{"formula": "K3NbO8", "sg": "I-42m, tetragonal", "case": "N at the O position (3-fold site), 1-in-16 replacement", "xc": "PBE0@PBE", "computed widest band gap in the vicinity of the Fermi level [eV]": 3.984, "computed E_LUMO − E_HOMO [eV]": 3.984, "M_tot per cell [Bohr magnetons]": 1, "max. atomic spin moment m_s [Bohr magnetons]": 0.247}
{"formula": "ZrGeO4", "sg": "C2/m, monoclinic", "xc": "HSE06@PBE", "computed min. direct gap [eV]": 5.702}
{"formula": "InGaNAs", "sg": "P3m1, trigonal", "case": "(11-20) slab, 3.7 Å thin film", "xc": "DFT (PBE)", "nearest-neighbor distance averaged over all atoms [Å]": 2.095, "extent of the slab's atomic coordinates along the surface normal [Å]": 3.053, "shortest interatomic distance d_min [Å]": 1.880}
{"formula": "Ga2NAs", "sg": "P3m1, trigonal", "case": "(11-20) slab, 7.3 Å thin film", "xc": "PBE+D3(BJ)", "remark": "doubtful: it includes the strain energy of another functional's geometry", "surface energy σ [J/m2]": 0.46}
{"formula": "NiAl", "sg": "Pmmn, orthorhombic", "case": "(001) slab, 15.3 Å thin film", "xc": "DFT (PBE)", "surface energy σ [J/m2]": 1.21}
{"formula": "GeSi2", "sg": "C2/m, monoclinic", "xc": "MS2", "remark": "doubtful: it includes the strain energy of another functional's geometry", "ΔE_f [eV per atom]": 0.03}
{"formula": "pilsenite (Bi4Te3)", "sg": "R-3m, rhombohedral", "case": "(11-20) slab, 4.4 Å thin film", "xc": "PBE+D3", "work function [eV]": 3.78}
{"formula": "Zn4SSeTe2", "sg": "Cm, monoclinic", "case": "(010) slab, 10.4 Å thin film", "xc": "HSE06@PBE", "CBM depth below vacuum [eV]": 3.47}
{"formula": "Tl2VCS", "sg": "P-6m2", "case": "(11-20) surface, 3.5 Å film", "xc": "DFT-LDA", "max. atomic spin moment m_s [Bohr magnetons]": 1.305}
{"formula": "HfSn3O8", "sg": "C2/m, monoclinic", "case": "S at the O position (site 3 of 3), 1-in-16 replacement", "xc": "DFT (PBEsol)", "remark": "doubtful: it includes the strain energy of another functional's geometry", "energy of substitution [eV]": 3.83}
{"formula": "Sr2CN2Cl2", "sg": "C2/m, monoclinic", "xc": "r2SCAN+D4", "computed VBM–CBM gap [eV]": 4.89}
{"formula": "InGa2P3", "sg": "P3m1", "case": "neutral P vacancy (next to 1 Ga and 3 In), 24-atom cell", "xc": "DFT-LDA", "remark": "doubtful: the moment doesn't fit the electron count, so bands are partly filled on this k-mesh", "computed widest band gap in the vicinity of the Fermi level [eV]": 0.273, "computed E_LUMO − E_HOMO [eV]": 0.000}
{"formula": "CuPt-ordered InGaP2", "case": "(11-20) slab, 6.0 Å thin film", "xc": "HSE06@PBE", "ionization energy [eV]": 5.68}
{"formula": "LiCoAs", "sg": "P4/nmm, tetragonal", "xc": "DFT (PBEsol)", "average DOS within approximately ±0.2 eV of the Fermi level [states/eV per atom]": 0.794}
{"formula": "layered hexagonal AlN", "sg": "P63/mmc, hexagonal", "case": "(0001) slab, 12.6 Å thin film", "xc": "HSE06@PBE", "computed min. direct gap [eV]": 4.492, "experiment": "AlN (F-43m): smallest direct gap 5.93 eV (film, spectroscopic ellipsometry)"}
{"formula": "Fe3Ni2", "sg": "Immm", "case": "(001) surface, 6.7 Å film", "xc": "vdW-DF-cx", "remark": "doubtful: it includes the strain energy of another functional's geometry", "surface energy σ [J/m2]": 3.08}
{"formula": "Heusler MnRh2Ge", "sg": "Fm-3m, cubic", "case": "(110) slab, 8.5 Å thin film", "xc": "PW91", "magnetization M [Bohr magnetons per atom]": 1.09}
{"formula": "Ni2GeSi", "sg": "Pmc21, orthorhombic", "case": "(010) slab, 5.6 Å thin film", "xc": "DFT (PBE)", "work function [eV]": 4.16}
{"formula": "SiGe5C6", "sg": "P31m, trigonal", "xc": "r2SCAN meta-GGA", "lattice constant a [Å]": 5.537, "c lattice constant [Å]": 5.262}
{"formula": "Bi4O4Cl3Br", "sg": "Amm2, orthorhombic", "xc": "r2SCAN+D4", "computed VBM–CBM gap [eV]": 2.86}
{"formula": "CuPt-ordered InAlP2", "sg": "R3m", "case": "(11-20) surface, 8.1 Å film", "xc": "DFT-LDA", "computed min. direct gap [eV]": 1.678, "experiment": "Al0.5In0.5P (alloy, F-43m): smallest direct gap 2.69 eV (film, 5 K)"}
{"formula": "CdHg2SeTe2", "sg": "P3m1", "case": "neutral Hg interstitial, 24-atom cell, from the pure elements", "xc": "DFT (PBE)", "remark": "doubtful: it includes the strain energy of another functional's geometry", "formation energy [eV]": 1.76}
{"formula": "Ni", "sg": "Fm-3m, cubic", "case": "substitutional Zn atom, 1-in-27 replacement", "xc": "DFT (PBE)", "remark": "doubtful", "M_tot per cell [Bohr magnetons]": 15.46}
{"formula": "HfSSe", "sg": "P3m1", "case": "sheet, 1 layer", "xc": "DFT-LDA", "remark": "doubtful", "ionization energy [eV]": 6.01}